Task: estimate the HSEsol result for PtNi₅ in P6̄m2 ((0001)-plane biaxial strain: +0.75%) (remark: doubtful).
Answer: mean atomic volume 12.0 A^3/atom

Q: What does SG4 give for ordered Nb₂W₀.₅Mo₀.₅ in P3̄m1?
A: The mean atomic volume is 16.7 A^3/atom.

Task: estimate the PBEsol result for Li3Sb in Fm-3m.
Answer: mean atomic volume 17.1 A^3/atom
In experiments on it, the volume is 17.75 Å³/atom (diffraction).

Q: What does rVV10 give for monoclinic As₂Se₃ (-3% axial strain in the [001] direction)?
A: The mean atomic volume is 26.6 A^3/atom.
In the lab, unstrained As2Se3 (P21/c) shows a volume of 25.62 Å³/atom (diffraction).

Q: What does r2SCAN give for Mg₂SiGeP₃Bi in P1?
A: The mean atomic volume is 23.9 A^3/atom.

Task: estimate the SevenNet-l3i5 (machine-learned potential) result for Hf2TiO6 in C2/m.
Answer: mean atomic volume 13.8 A^3/atom

Q: What does PBEsol give for ordered Ba₀.₈Sr₀.₂Te in R3̄m?
A: The mean atomic volume is 40.6 A^3/atom.

Q: What does PBEsol give for L21 TaFe₂Al?
A: The mean atomic volume is 12.5 A^3/atom.

Q: What does LDA give for KLi₂F₃ in I4/mmm?
A: The mean atomic volume is 10.8 A^3/atom.

Task: estimate the r2SCAN result for PdNi2AgSn2 in Cmmm.
Answer: mean atomic volume 17.8 A^3/atom

Task: estimate the r2SCAN+D3(BJ) result for Cs4SeTe in R-3m.
Answer: mean atomic volume 53.8 A^3/atom

Task: estimate the PBEsol result for B3 BeTe ((110)-plane biaxial strain: +2.4%).
Answer: mean atomic volume 22.9 A^3/atom

Q: What does PET-OMat-S+D3(BJ) (machine-learned potential) give for Ga₂AlTe₃ in C2/m (-1.2% axial strain in the [010] direction)?
A: The mean atomic volume is 29.8 A^3/atom.

Q: What does rSCAN give for ordered ScTe₀.₅Se₀.₅ in P6̄m2?
A: The mean atomic volume is 23.0 A^3/atom.

Q: What does PBEsol give for In₂TlAl₂Sb₅ in Imm2?
A: The mean atomic volume is 32.7 A^3/atom.

Task: estimate the OFR2 result for CaAl2C2 in P-3m1.
Answer: mean atomic volume 12.9 A^3/atom